First-principles data

1. manganese thiophosphate (MnPS3), atomically thin sheet: HSE03 calculated widest gap near the Fermi level 1.733 eV, calculated gap between filled and empty levels 1.733 eV, largest spin moment on one atom 4.493 μB
2. Ga2PAs (P3m1), In substituting for Ga (site 1 of 6), 1 in 18: HSE06@PBE calculated widest gap near the Fermi level 1.321 eV, calculated gap between filled and empty levels 1.321 eV [experiment: undoped Ga2PAs (alloy, F-43m): band gap = 2.0 eV (300 K)]
3. Li2TaNbO6 (R3), Pd on the Li site (PdLi) (site 2 of 2), 1 in 8: HSEsol (remark: doubtful) calculated widest gap near the Fermi level 2.057 eV
4. MoWS4 (P-6m2), under +1.6% of biaxial strain in the (0001) plane: GFN1-xTB (tight binding) calculated widest gap near the Fermi level 1.010 eV, calculated gap between filled and empty levels 1.010 eV [experiment: unstrained MoWS4 (alloy, P63/mmc): band gap = 1.4 eV (photoluminescence at ambient conditions)]
5. ScAl2N3 (P-3m1): r²SCAN0 calculated widest gap near the Fermi level 4.195 eV, calculated gap between filled and empty levels 4.195 eV
6. carbon (C), substitutional P dopant (PC) in a sheet, 1 in 32: PBEsol (remark: doubtful) calculated widest gap near the Fermi level 0.410 eV
7. HfTiZr2O8 (Fmm2), H on the O site (HO) (4-fold site), 1 in 16: HSEsol calculated widest gap near the Fermi level 2.649 eV, calculated gap between filled and empty levels 2.140 eV, net spin moment of the cell 1 μB, largest spin moment on one atom 0.861 μB
8. Ge6S3Se2Te (P3m1), neutral Te-on-Se antisite defect (TeSe) (site 1 of 2), 36-atom cell: HSE06 calculated widest gap near the Fermi level 0.392 eV, calculated gap between filled and empty levels 0.392 eV
9. iron(III) antimonate (FeSbO4) (Cmmm): HSEsol calculated widest gap near the Fermi level 3.074 eV, calculated gap between filled and empty levels 3.074 eV, largest spin moment on one atom 4.250 μB
10. Zn2GeSiN4 (Pc): PBE+D3 calculated widest gap near the Fermi level 2.671 eV, calculated gap between filled and empty levels 2.671 eV
11. 6H-zinc(II) sulfide, P on the S site (PS) (site 3 of 3), 5.56% P: PBEsol calculated widest gap near the Fermi level 1.799 eV, calculated gap between filled and empty levels 0.000 eV [experiment: undoped ZnS (6H, P63mc): band gap = 3.84 eV]
12. Ga4As3P (P-43m), Sb substituting for P, 1 in 4: PBE0@PBE calculated widest gap near the Fermi level 2.071 eV, calculated gap between filled and empty levels 2.071 eV [experiment: Ga4As3P (alloy, F-43m): band gap = 1.72 eV (film, photoluminescence)]
13. BiFe2AlO6 (R3): HSE06 calculated widest gap near the Fermi level 2.745 eV, calculated gap between filled and empty levels 2.745 eV, largest spin moment on one atom 3.936 μB
14. GeSi3C4 (P3m1), N on the C site (NC) (site 4 of 4), 1 in 16: PBE calculated widest gap near the Fermi level 1.164 eV, calculated gap between filled and empty levels 0.000 eV
15. La4HfZr3O14 (R-3m), F on the O site (FO) (next to 2 Zr), 1 in 28: r2SCAN calculated widest gap near the Fermi level 2.951 eV, calculated gap between filled and empty levels 1.015 eV
16. hafnium orthosilicate (HfSiO4) (Pmn2_1): PBE calculated widest gap near the Fermi level 2.830 eV, calculated gap between filled and empty levels 2.830 eV [experiment: HfSiO4 (amorphous): band gap = 6.0 eV]
17. Mg2SSe (R3m), Cl on the Se site (ClSe) (site 1 of 2), 1 in 8: r²SCAN+rVV10 calculated widest gap near the Fermi level 2.984 eV, calculated gap between filled and empty levels 0.000 eV
18. Al2CS (R3m), As substituting for C, under -2% of biaxial strain in the (0001) plane (on the ordered crystal's own axes), 1 in 7: HSEsol calculated widest gap near the Fermi level 1.255 eV, calculated gap between filled and empty levels 0.000 eV
19. Cs2Ge2Cl3Br3 (Cm): PBE0@PBE calculated widest gap near the Fermi level 1.930 eV, calculated gap between filled and empty levels 1.930 eV
20. YAl3N4 (C2/m), Ga substituting for Al (6-fold site), 1 in 12: HSE06@PBE calculated widest gap near the Fermi level 3.159 eV, calculated gap between filled and empty levels 3.159 eV
21. NaAgN2O4 (Cm): HSE06@PBE calculated widest gap near the Fermi level 3.555 eV, calculated gap between filled and empty levels 3.555 eV
22. willemite-II trisilicon tetranitride, Al on the Si site (AlSi), 1 in 12: PBEsol calculated widest gap near the Fermi level 3.845 eV, calculated gap between filled and empty levels 0.000 eV [experiment: undoped Si3N4 (cubic spinel, Fd-3m): band gap = 4.8 eV (powder, soft X-ray absorption and emission spectroscopy)]
23. K5Sr2As3 (Fmmm), Te on the As site (TeAs) (12-fold site), 1 in 9: r²SCAN+D3(BJ) calculated widest gap near the Fermi level 0.730 eV, calculated gap between filled and empty levels 0.000 eV
24. Hf3GeO8 (P-43m): HSE06 calculated widest gap near the Fermi level 5.951 eV, calculated gap between filled and empty levels 5.951 eV